Computed values

GGA-PBEsol gives Bi2 Li1 Na1 O6 (space group No. 146) (remark: doubtful) a hole eff. mass (directional harmonic avg.) of 5.138 mₑ. DFT-LDA predicts that Co6 Ti1 W1 (space group No. 123) has an electronic density of states near the Fermi level (within about 0.2 eV) of 1.005 states/eV per atom. DFT-LDA predicts that Mo3 Re1 S4 Se4 (space group No. 156) ((0001) in-plane biaxial strain of +2%) (remark: doubtful) has an electronic density of states near the Fermi level (within about 0.4 eV) of 0.295 states/eV per atom. GGA-PBEsol gives C2 N3 Nb4 Ti1 (space group No. 160) a calculated density of 7.678 g cm⁻³, a nearest-neighbor distance averaged over all atoms of 2.172 Å, an a of 3.086 Å, a c of 38.19 Å and an avg. NN distance at the Ti site (6 neighbors) of 2.157 Å. DFT-LDA predicts that a sheet of BiSbSe3 (+4.8% biaxial strain in its plane) (remark: without LO-TO splitting) has a highest phonon wavenumber at q = 0 (without LO–TO splitting) of 180 1/cm. GGA-PBE gives O7 Sc1 Si2 Y1 (space group No. 5) (same cell size and shape as ScInSi2O7) a nearest-neighbor distance averaged over all atoms of 1.727 Å and an avg. NN distance at the Y site (6 neighbors) of 2.266 Å. GGA-PBEsol predicts that Mo1 Ru1 (space group No. 187) has a frequency of the lowest Γ-point optical mode (negative values denote imaginary frequencies) of 140.3 1/cm. r2SCAN+rVV10 gives Nb4 S6 Se1 Te1 (space group No. 156) (remark: doubtful) an electronic density of states near the Fermi level (within about 0.4 eV) of 0.700 states/eV per atom. r²SCAN predicts that ordered Si0.5Ge0.5 (space group No. 44) has an aggregate shear-wave velocity V_S of 3.986 km/s and a Θ_D (elastic) of 472.2 K. GGA-PBE predicts that Au1 In1 Sb2 (space group No. 160) has a frequency of the lowest Γ-point optical mode (negative values denote imaginary frequencies) of 23.82 1/cm. MACE-MPA-0 (machine-learned potential) predicts that O5 Ta2 (space group No. 59) (remark: doubtful) has an E − E(Cm) of -71.23 meV/atom. revTPSS gives a two-dimensional (2D) nanosheet of Sb1 Sn1 Te4 Y1 a hole eff. mass (directional harmonic avg.) of 0.232 mₑ. GGA-PBEsol gives Fe2 Mn1 Ni9 (space group No. 123) ((001) in-plane biaxial strain of +2.25%) an a of 3.575 Å, a c of 10.22 Å, a calculated density of 8.835 g cm⁻³, a nearest-neighbor distance averaged over all atoms of 2.457 Å, a smallest first-neighbour distance of manganese of 2.494 Å and a longest Mn–neighbour distance in the first coordination sphere of 2.528 Å. PW91 gives Fe2 Pd1 Pt1 (space group No. 123) (AFM, alternating (001) planes) a magnetic moment per atom of 0.00 Bohr magnetons per atom. DFT-LDA gives C1 O8 Si2 Sn1 (space group No. 5) a ΔH_f of -2.26 eV per atom. GGA-PBE gives a sheet of GeTe (+1.5% biaxial strain in its plane) a calculated min. direct gap of 0.870 eV. GGA-PBEsol gives HfMoC2 (space group P4/mmm) an average volume per atom of 11.1 A^3/atom. GGA-PBE gives As4 O8 Zr7 (space group No. 2) a ΔH_f of -2.27 eV per atom. SevenNet-0+D3(BJ) (machine-learned potential) gives Al1 Ga1 In2 O6 (space group No. 187) a bulk modulus K of 182 GPa. DFT-LDA gives CuAu-I Ga0.5Al0.5As an a of 3.983 Å, a c of 5.624 Å, a calculated density of 4.589 g cm⁻³, a nearest-neighbor distance averaged over all atoms of 2.437 Å, a smallest first-neighbour distance of aluminum of 2.439 Å and a longest Al–neighbour distance in the first coordination sphere of 2.439 Å. DFT-LDA predicts that α-cristobalite-like CO2 (space group P41212) (remark: without LO-TO splitting) has a highest phonon wavenumber at q = 0 (without LO–TO splitting) of 1281 1/cm. Experimentally, CO2 (alpha-CO2 (cubic), Pa-3) has a highest zone-centre phonon of 2344 cm⁻¹ (film, 65 K, infrared transmission spectroscopy). GFN1-xTB (tight binding) predicts that delta-TiN ((001) in-plane biaxial strain of +1.5%, no out-of-plane cell relaxation) has an E_strain of 8.110 meV/atom and a mean biaxial stress (tension positive) of 7.393 GPa. MACE-MPA-0 (machine-learned potential) gives Li2 O3 Pb1 (space group No. 36) a bulk modulus K of 60 GPa. PBE+rVV10L predicts that Ir1 O3 V1 (space group No. 161) (remark: not the ground state; doubtful: it includes the strain energy of another functional's geometry) has a ΔH_f of -1.38 eV per atom. GGA-PBEsol gives Ag1 I1 (space group No. 225) an average electron effective mass of 0.26 mₑ. In experiments on Ag1 I1 (phase not stated), the electron mass is 0.53 m_e (weighted average over directions). GGA-PBEsol gives Ga4 Na1 (space group No. 139) ((001) in-plane biaxial strain of -3.6%) (remark: without LO-TO splitting) a highest phonon wavenumber at q = 0 (without LO–TO splitting) of 256 1/cm. GGA-PBEsol gives Cu1 Ru2 (space group No. 140) a ΔH_f of 0.46 eV per atom. HSE03 gives zinc-blende GaAs (space group F-43m) a calculated min. direct gap of 1.232 eV. Experimentally, GaAs (F-43m) has a band gap of 1.4 eV (cubic, 298 K). MACE-MPA-0+D3(BJ) (machine-learned potential) predicts that a two-dimensional (2D) nanosheet of S1 Se1 W1 (in-plane strain: +0.5%, biaxial) has an E_strain of 0.706 meV/atom and a mean in-plane stress (σ_xx + σ_yy)/2 (negative in compression) of 0.743 N/m. vdW-DF-cx predicts that Hf1 S5 Se5 V4 (space group No. 156) (4 GPa) has a magnetic moment per atom of 0.11 Bohr magnetons per atom. PBE+D3(BJ) predicts that AlB3As4 (space group Imm2) (remark: doubtful: it relaxed to a cell whose proportions differ from the given one's by over 8%) has a hole eff. mass (directional harmonic avg.) of 0.438 mₑ. revPBE gives KNaH2S2 (space group Pm) a calculated min. direct gap of 3.127 eV.